Calculated properties

Calculations on Li1 O1 Rb1 (P4/nmm) with r²SCAN+rVV10 yield a net spin moment of 0.00 μB per atom.

Calculations on the (0001) surface of C2 Sn2 Ti3 (P$\bar{3}$m1) with PET-MAD (on structures that it relaxed, not DFT) yield an E$_a$(H$_2$(g) dissociative adsorption, MLIP//MLIP) of 0.99 eV and a ΔE‡(H$_2$* dissociation, MLIP//MLIP) of 1.11 eV.

With r²SCAN (Freysoldt), we obtain for HfO$_2$:Sn (2 nm, uncomplexed Sn) on SiO$_2$ (1.4 nm) a binding energy of 0.000 eV, a base-10 logarithm of the threshold voltage drift in millivolts of -0.660, a log₁₀ J$_G$ (A cm⁻²) of -3.33 and a decimal logarithm of the random telegraph signal noise in µV of 1.94.

With PBEsol, we obtain for Si: the Si(001) surface with 1 Ge, 1 P and 3 H added, structure 993d68 an E − E$_{initial}$ of -0.47 eV.

With r2SCAN, we obtain for Al1 K5 O4 (I222) a heat of formation of -1.85 eV per atom.

With r2SCAN, we obtain for Hf1 S2 Sr1 (P6$_3$/mmc) a heat of formation of -1.84 eV per atom.

Calculations on Pt3 Sb1 (I4/mmm) with r2SCAN yield a calculated band gap of 0.00 eV.

Calculations on N2 Th1 Zn1 (P3m1) with r2SCAN yield a net spin moment of 0.00 μB per atom.

With r²SCAN+rVV10, we obtain for the (0001) surface of Na2Th4P5 (P-3m1) a γ$_{surf}$ of 0.31 J m-2.

With RPBE, we obtain for the (001) surface of ThRu2GeP (I4mm) (remark: on the Th side of (001), nearest to P and Th) a RPBE activation energy for N$_2$ dissociation from the gas phase of 0.15 eV, a RPBE activation energy for N$_2$* dissociation of 0.55 eV, a N$_2$ dissociation TS energy (RPBE) of 0.15 eV and a final-state energy E$_{FS}$ for N$_2$ dissociation (adjacent fragments, RPBE) of -1.46 eV.

Calculations on Y$_2$WO$_6$ (yttrium oxytungstate) (P$\bar{4}$2$_1$m) with r2SCAN yield an energy relative to competing phases of 35 meV atom⁻¹.

Calculations on covellite CuS (P63/mmc) with r2SCAN yield a theoretical density of 4.73 g/cc, an energy relative to competing phases of 8 meV atom⁻¹, a crystal binding energy relative to isolated atoms of 3.71 eV per atom and a DOS(E$_F$) of 0.28 per eV per atom. In experiments on CuS (P63/mmc), the density is 4.8 g/cm³ (covellite) and the cohesive energy is 670.2 kJ/mol, or 3.473 eV per atom (standard enthalpy of atomisation at 298 K).

Calculations on B14 Ta6 Zr1 (P6/m) (compare: mixture) with RPBE yield a volume V from the Hammer–Hansen–Nørskov functional (RPBE) of 9.49 A^3/atom and an E$_{form}$ (GGA-RPBE) of -0.690 eV per atom.

Calculations on Ir1 Os3 Zr2 (Cmcm) with r2SCAN yield a theoretical density of 15.64 g/cc, an energy relative to competing phases of 14 meV atom⁻¹, a crystal binding energy relative to isolated atoms of 7.67 eV per atom and a DOS(E$_F$) of 0.79 per eV per atom.

With an estimate of Eu²⁺'s light (r²SCAN+U ΔSCF and a learned potential's force constants), we obtain for Ba1 H3 Rb1 (R$\bar{3}$) a predicted Stokes shift ΔS for Eu²⁺ of 0.49 eV and an estimated FWHM of the Eu²⁺ emission band at room temperature of 388 meV.

Calculations on Cs1 O1 Tl1 (C2/m) with r²SCAN+rVV10 yield a calculated smallest direct band-gap energy E$_g$,dir of 2.10 eV.